HSE06+D3 gives NICl6 (space group P-421m) a mean atomic volume of 30.7 Å^3/atom.
As measured, unstrained Zn3P2O8 (C2/c) has a volume of 12.80 Å³/atom (diffraction). r²SCAN+D4 gives Zn3P2O8 (space group P-1, No. 2) (uniaxial strain ε = -2.25% along [010]) a mean atomic volume of 10.9 Å^3/atom.
PBEsol predicts that β-W (-1.5% strain along [110], no Poisson relaxation) (remark: doubtful) has an electronic density of states near the Fermi level (within about 0.2 eV) of 0.367 states/eV per atom.
PBEsol predicts that SiC2N4 (space group Pn-3m) (+2.4% biaxial strain in the (111) plane) has a mean atomic volume of 20.7 Å^3/atom.
PBEsol predicts that face-centered cubic Ar (remark: doubtful) has a directionally averaged hole effective mass (harmonic mean) of 3.574 m_e.
PET-OMat-S (machine-learned potential) predicts that HgZn2Cd2STe4 (space group P1, No. 1) (P1 atomic arrangement with 56% mixed pairs) has a polycrystalline transverse sound velocity of 1.724 km/s and an elastic Debye temperature θ_D of 182.2 K.
r²SCAN+D3(BJ) gives C14H14N4S6 (space group P-1) a theoretical density of 1.658 g/cm3, a nearest-neighbor distance averaged over all atoms of 1.215 Å, an a of 4.357 Å, a b-axis lattice constant of 8.905 Å, a c of 11.64 Å and an average distance from the S site to its first coordination shell of 1.683 Å.
HSE06 predicts that SrSn2Se3 (space group Immm) (+1.2% uniaxial strain along [010]) has a calculated lowest direct band-gap energy E_dir of 1.215 eV, a strain energy of 1.219 meV/atom and a uniaxial normal stress (compression negative) of 1.328 GPa.
PET-OMat-S (machine-learned potential) predicts that Ti2SbBi (space group R-3m, No. 166) has a minimum optical phonon frequency ω_min at the Γ point (imaginary modes negative) of 109.1 cm-1.
PBEsol predicts that Ce2Co2SnGeH2 (space group P4mm) has a formation enthalpy of -0.55 eV atom⁻¹.
r2SCAN gives SrGdF5 (space group P4/mmm, No. 123) a total magnetic moment per atom of 1.00 μB/atom.
r²SCAN+D3(BJ) predicts that VPtS2Se2 (space group Pm, No. 6) (lattice fixed to that of TaPtS2Se2) has a total magnetic moment per atom of 0.17 μB/atom.